DFT results

Calculations on Gd6PdAl3 [Immm, No. 71] with r²SCAN yield a heat of formation of -0.4 eV per atom.
With G0W0 with the Bethe-Salpeter equation (from r2SCAN), we obtain for yttrium(III) chloride [C2/m, No. 12] (remark: estimated for the indirect exciton, with the direct one at 6.38 eV) a theoretical G0W0+BSE optical gap of 6.29 eV.
Calculations on half-Heusler MnAuSb with r²SCAN yield a mass per unit volume of 9.40 g/cm3, a decomposition energy (negative if stable) of 35 meV atom⁻¹, a cohesive energy of the solid of 3.26 eV per atom and an electronic density of states at the Fermi level N(EF) of 0.06 per eV per atom.
Calculations on Cs2NiPdCl6 [Fm-3m, No. 225] with r2SCAN+U yield a net spin moment of 0.0 Bohr magnetons per atom.
Calculations on TlMnF6 [P-1, No. 2] with r2SCAN+U yield a mass per unit volume of 5.56 g/cm3 and a decomposition energy (negative if stable) of 24 meV atom⁻¹.
Calculations on Li2Ni4Al3Sn [R3m] with r²SCAN yield a V/N of 13 Å3/atom.
With GGA-PBEsol, we obtain for NaLi2YP2 [P-3m1, No. 164] a heat of formation of -0.9 eV per atom.
Calculations on RbMg2Mn2As3 [P4mm] with r²SCAN yield a net spin moment of 0.0 Bohr magnetons per atom.
Calculations on LaIrH6 [F-43m, No. 216] with r²SCAN yield a mass per unit volume of 5.94 g/cm3, a decomposition energy (negative if stable) of -251 meV atom⁻¹ and a cohesive energy of the solid of 3.73 eV per atom.
Calculations on RbAgSe [P6_3/mmc, No. 194] with GGA-PBE yield a theoretical electronic band gap of 0.1 eV.
With PET-MAD corrected by r2SCAN, by classical dynamics at 300 K, we obtain for BeV2O6 [P4_32_12, No. 96] a linear thermal expansion coefficient at 300 K from molecular dynamics with a DFT-corrected potential of 23.7 ppm/K.
With r²SCAN, we obtain for Cs2BaTe2 [P-3m1, No. 164] a V/N of 51 Å3/atom.
Calculations on Hf2Ir2Sn [P-3m1, No. 164] with GGA-PBE yield a mass per unit volume of 14.05 g/cm3, a cohesive energy of the solid of 6.87 eV per atom and an electronic density of states at the Fermi level N(EF) of 0.22 per eV per atom.
With HSE, we obtain for Cu3SbSe4 [I-42m] a theoretical electronic band gap of 0.0 eV. In the lab, Cu3SbSe4 (I-42m) shows a band gap of 0.31 eV (300 K, reported gaps scatter widely, probably defects, absorption).
Calculations on orthorhombic distrontium silicide with r2SCAN+rVV10 yield a V/N of 33 Å3/atom. In experiments on Sr2Si (Pnma), the volume is 33.35 Å³/atom (diffraction).
Calculations on ilmenite sodium niobium oxide with r2SCAN+rVV10 yield a net spin moment of 0.0 Bohr magnetons per atom.
Calculations on Sr2SiP4 [I-42d, No. 122] with GGA-PBEsol yield a net spin moment of 0.0 Bohr magnetons per atom.
Calculations on cobalt pyroborate [P-1, No. 2] with r²SCAN yield a largest local moment of 2.57 μ_B, a Js of 0.00 T and an E(lowest non-FM order) − E(FM) of -7 meV per magnetic atom.
Calculations on Ti3Nb2WAl2 [R3m, No. 160] with r²SCAN yield a mass per unit volume of 7.11 g/cm3, a decomposition energy (negative if stable) of 72 meV atom⁻¹, a cohesive energy of the solid of 5.49 eV per atom and an electronic density of states at the Fermi level N(EF) of 0.85 per eV per atom.
Calculations on Li10Mn2O7 [C2, No. 5] with GGA-PBE yield a net spin moment of 0.0 Bohr magnetons per atom.
Calculations on CsIF [I4/mmm, No. 139] with r2SCAN+rVV10 yield a mass per unit volume of 4.66 g/cm3, a decomposition energy (negative if stable) of 6 meV atom⁻¹ and a cohesive energy of the solid of 3.01 eV per atom.
With r2SCAN+rVV10, we obtain for Mn2C6SbBr [P3m1, No. 156] a V/N of 17 Å3/atom.
With r2SCANh, we obtain for NaLu3ZnO6 [R-3c, No. 167] a theoretical electronic band gap of 5.1 eV.
With r2SCAN+rVV10, we obtain for MnVO3(SO4) [P2_1, No. 4] a V/N of 12 Å3/atom.